Calculated properties

- rhombohedral GaIn6As7 in #160: SevenNet-0 (machine-learned potential) (remark: without LO-TO splitting) highest Γ-point phonon frequency 210 cm⁻¹
- orthorhombic GaAlAsBi in #25, +1% uniaxial deformation along [001]: PET-OMAD-S (machine-learned potential) cell volume per atom 27.1 A^3/atom
- monoclinic ZnCd5SSe5 in #8, +2.4% uniaxial deformation along [010]: Stillinger-Weber (force field) cell volume per atom 26.6 A^3/atom
- hexagonal Pb3Mg in #187: DFT-PBEsol density of states within about 0.2 eV of the Fermi energy 0.487 states/eV per atom, ⟨vF⟩ 10.73 10⁵ m/s
- cubic CuSiC in #216: DFT (LDA) formation energy from the elements 1.36 eV per atom
- B3As2Sb in P3m1: DFT-PBEsol frequency of the lowest Γ-point optical mode (negative values denote imaginary frequencies) 97.56 cm⁻¹, mean electronic dielectric constant ε∞ 10.52, directionally averaged long-wavelength refractive index 3.244
- Mg3NiBi in P42/mnm: DFT-PBE lattice constant a 10.61 Å, cell length c 3.827 Å
- InB4N5 in R3m: DFT-r2SCAN density of states within about 0.2 eV of the Fermi energy 0.189 states/eV per atom
- Hf in Fm-3m: WC density of states within about 0.2 eV of the Fermi energy 1.428 states/eV per atom, ⟨vF⟩ 4.789 10⁵ m/s
- zinc-blende SiGe in F-43m: DFT-PBEsol formation energy from the elements 0.02 eV per atom
- tetragonal tin dioxide (SnO2) in #137: GW (G0W0 from LDA) calculated VBM–CBM gap 2.00 eV; vs experiment: SnO2 (rutile, P42/mnm): band gap = 3.8 eV (powder, UV-vis-NIR diffuse reflectance)
- hexagonal FeBNP in #187: SCAN (remark: not the ground state) density of states within about 0.2 eV of the Fermi energy 0.447 states/eV per atom, ⟨vF⟩ 3.974 10⁵ m/s, spin polarisation in the vicinity of the Fermi level -49.79 %, max. atomic spin moment ms 3.102 μ_B
- trigonal YLa3O6 in #156, (0001) in-plane biaxial strain of +1%: AM05 strain energy 2.112 meV per atom, avg. in-plane stress (+ = tension) 2.303 GPa
- cubic strontium hafnate (SrHfO3) in #221, under 20 GPa pressure: DFT-HSE06 calculated VBM–CBM gap 5.49 eV; vs experiment: SrHfO3 (cubic perovskite, Pm-3m) at ambient pressure: band gap = 6.1 eV
- hexagonal niobium disilicide: DFT-r2SCAN density of states within about 0.2 eV of the Fermi energy 0.351 states/eV per atom, polycrystalline shear modulus in the Voigt-Reuss-Hill approximation 152.1 GPa, E_Hill 357.7 GPa, elastic constant C11 368.0 GPa, elastic constant C12 68.68 GPa, elastic constant C13 81.50 GPa; vs experiment: shear modulus = 153.2 GPa (single crystal, resonant ultrasound spectroscopy), Young's modulus = 362.8 GPa, C11 = 380.2 GPa (single crystal, resonant ultrasound spectroscopy), C12 = 75.9 GPa (single crystal, resonant ultrasound spectroscopy), C13 = 88.3 GPa (single crystal, resonant ultrasound spectroscopy)
- tetragonal Ti2HfBa3O9 in #99, -1% uniaxial deformation along [001]: DFT-PBE effective mass of electrons 0.69 m0